Crystal, Symmetry, Theory, Δn (HSE06), Refractive index from the HSE06 hybrid functional, lab value
GdVO4, I41/amd, "HSE06, on the structure from r2SCAN, of the electrons alone, at long wavelengths", 0.183, 1.957, -
NdScO3, P63cm, "HSE06, on the structure from r2SCAN, of the electrons alone, at long wavelengths", 0.056, 1.955, "NdScO3 (Pnma): refractive index = 2.15 (film, ellipsometry at 400 nm)"